First-principles data

Co₄Pd₂PtMn [Pmmm, orthorhombic] | GGA-PBE | magnetization M 1.44 μ_B/atom
hafnium silicate (HfSiO₄) [F-43m, cubic], ε_biax = -0.8% in the (001) plane | SevenNet-l3i5 (machine-learned potential) | volume per atom 23.3 Å³ per atom; vs experiment: unstrained HfSiO4 (I41/amd): volume = 10.73 Å³/atom (diffraction)
tungsten trisulfide (WS₃) [P4/ncc, tetragonal] | LDA (remark: doubtful: it includes the strain energy of another functional's geometry) | formation energy per atom -0.40 eV atom⁻¹
W2As3 [C2/m], +0.8% uniaxial strain along [100] | PET-OMat-S (machine-learned potential) | total energy per atom referenced to zero strain 0.454 meV/atom | uniaxial stress (+ tensile, − compressive) 1.033 GPa
CuTeMoO₆, two-dimensional crystal | GGA-PBEsol | average electron effective mass 3.08 m₀
ordered Mg₀.₆Cd₀.₄O [I4/mmm, tetragonal], ε_biax = +2.4% in the (100) plane, all other strains zero | GGA-PBEsol | average electron effective mass 0.21 m₀
Cd₂MgSSe₂ [Imm2, orthorhombic], ε_biax = -2.4% in the (001) plane | PET-OMAD-S (machine-learned potential) | wavenumber of the lowest-lying optical phonon at the Brillouin zone centre (negative if imaginary) 38.05 1/cm
Si₃H [P-3m1, trigonal], ε_biax = +2% in the (0001) plane | LDA | volume per atom 17.7 Å³ per atom
HgSnBr6, sheet | HSE | electron affinity χ 5.02 eV
Ge₂Sn₉C [P3m1, trigonal] | GGA-PBEsol | formation energy per atom 0.42 eV atom⁻¹
Zn₃Al₅Au₄ [P-42m, tetragonal] | r2SCAN+SOC (remark: doubtful: it includes the strain energy of another functional's geometry) | formation energy per atom -0.38 eV atom⁻¹
vanadium disulfide (VS₂) [P-3m1, trigonal] | LDA | N(E) within ~0.2 eV of E_F 0.681 states/eV per atom | average band velocity magnitude at E_F 3.451 10⁵ m/s
Ge₃As₄ [I-43d, cubic] | SevenNet-l3i5+D3(BJ) (machine-learned potential) | volume per atom 21.8 Å³ per atom
CdPtSe2 [P-3m1] | SevenNet-0 (machine-learned potential) | volume per atom 26.9 Å³ per atom
In2NP [P4/mmm] | LDA | N(E) within ~0.2 eV of E_F 0.409 states/eV per atom | average band velocity magnitude at E_F 5.222 10⁵ m/s
Al₃BiLa₂O₉ [P-3m1, trigonal] | GGA-PBE | wavenumber of the lowest-lying optical phonon at the Brillouin zone centre (negative if imaginary) -115.2 1/cm
Ge2N2O [Cmc21], +3% biaxial strain in the (001) plane, other dimensions held | LDA | average electron effective mass 0.29 m₀
NbZrO₄ [P4/mmm, tetragonal] | GGA-PBE | N(E) within ~0.2 eV of E_F 0.721 states/eV per atom
Al2PSb [P3m1], -3% uniaxial strain along [11-20] | PBE+D3(BJ) (remark: doubtful: the gap is so narrow that the bands may be crossed or inverted) | calculated min. direct gap 0.137 eV
Zn₅Ca [P6/mmm, hexagonal] | GGA-PBEsol | ρ_0λ along c 11.14 10⁻¹⁶ Ω m²
CrWO₆ [Cmm2, orthorhombic], +5.4% [010]/[001] shear strain | GGA-PBE (remark: doubtful) | direction-averaged hole mass m_h (harmonic mean) 1.845 m₀
ordered Ge₀.₇₅Si₀.₂₅O₂ [C2, monoclinic], ε_biax = +1% in the (001) plane | GGA-PBEsol | volume per atom 14.9 Å³ per atom
zirconium silicon telluride (ZrSiTe) [P4/nmm, tetragonal], ε_biax = +0.5% in the (100) plane | PBE+D3(BJ) | wavenumber of the lowest-lying optical phonon at the Brillouin zone centre (negative if imaginary) 89.60 1/cm
CuY₂O₄ [I4/mmm, tetragonal], in the Gd₂CuO₄ lattice | GGA-PBEsol | avg. NN distance r_NN 2.110 Å | average of the 4 shortest interatomic distances from the Y site 2.246 Å
MoW₂TaC₄ [Amm2, orthorhombic] | r²SCAN | N(E) within ~0.2 eV of E_F 0.357 states/eV per atom
rubidium hydroxide (RbOH) [Cmcm, orthorhombic], ε_biax = +2% in the (001) plane, all other strains zero | GGA-PBE | total energy per atom referenced to zero strain 0.673 meV/atom | average in-plane stress (σ_xx + σ_yy)/2 (tensile > 0) 0.497 GPa
delafossite CrPdO₂, +1.2% [0001]/[1-100] shear strain | GGA-PBE (remark: not the ground state) | magnetization M 0.72 μ_B/atom
Bi₃SbTe₆ [Pm, monoclinic], under uniaxial strain of +2.4% in the [100] direction | r2SCAN+D3(BJ) | volume per atom 34.7 Å³ per atom
kagome LuMn6Sn6 [P6/mmm] | WC | magnetization M 1.02 μ_B/atom
Ti₂SrSnO₆ [P4/mmm, tetragonal] | MACE-MPA-0 (machine-learned potential) | compression modulus 179 GPa
ordered Hf₀.₂₅Zr₀.₂₅Ti₀.₅O₂ [I-4, tetragonal] | GGA-PBEsol | calculated min. direct gap 3.311 eV
ZrHf₂GeO₈ [Pmm2, orthorhombic] | GGA-PBE | volume per atom 11.2 Å³ per atom